trigonal Zn5CdS6 (P3m1) by SevenNet-0 (machine-learned potential) → volume 21.2 Å³/atom
rhombohedral BiSbTe3 (R3m) by PBE+D3(BJ) → volume 32.3 Å³/atom
Ca2Ir2SO5 (Cm) by SevenNet-l3i5 (machine-learned potential) → volume 12.7 Å³/atom
L12 Pt3Cu (Pm-3m) by RPBE → volume 15.1 Å³/atom
AlB2-type scandium diboride by PBEsol → volume 9.9 Å³/atom; vs experimental value: volume = 10.08 Å³/atom (diffraction)
GeSiC2 (R3m) by PBEsol → volume 11.1 Å³/atom
orthorhombic Al4P2AsSb (Pmm2) by PBEsol → volume 23.0 Å³/atom
monoclinic Ga5AlNP2As3 (Cm) by LDA → volume 18.9 Å³/atom